Computed values

* rutile GeO2 (P42/mnm): SevenNet-0+D3(BJ) (machine-learned potential) V/N 9.6 A^3/atom; vs expt.: volume = 9.21 Å³/atom (diffraction)